HSE06 gives dipotassium hexaiodoplatinate (K₂PtI₆) (Fm3̄m, #225) a computed direct band gap of 0.98 eV. In the lab, K2PtI6 (P4/mnc) shows an optical gap of 1.36 eV (powder). HSEsol predicts that SrMg₂As₂ (P3̄m1, #164) has a computed direct band gap of 2.34 eV, a mass per unit volume of 3.88 g/cc and a decomposition energy ΔE_d (compound minus competing phases) of -127 meV per atom. HSE06 gives AgAl₃S₅ (P2₁, #4) a computed direct band gap of 3.49 eV. HSE06 gives NaCu₂InI₆ (C2/m, #12) a computed direct band gap of 0.84 eV. PBE gives Cs₂FeF₆ (I4/mmm, #139) a computed direct band gap of 0.37 eV. HSEsol predicts that Cs2HfCl6 (Fm-3m) has a computed direct band gap of 5.55 eV, a computed fundamental gap including spin–orbit effects of 5.47 eV, a mass per unit volume of 3.88 g/cc and a decomposition energy ΔE_d (compound minus competing phases) of -68 meV per atom. When Cs2HfCl6 (Fm-3m) is measured, the optical gap is 5.6 eV (powder, photoluminescence excitation maximum of the intrinsic 375 nm emission) and the density is 3.9 g/cm³ (single crystal). HSE06 predicts that Cs₄AuTlSn₃ (Cc, #9) has a computed direct band gap of 0.85 eV. r²SCAN+D4 gives GeBrCl₄ (P1, #1) a computed direct band gap of 2.96 eV.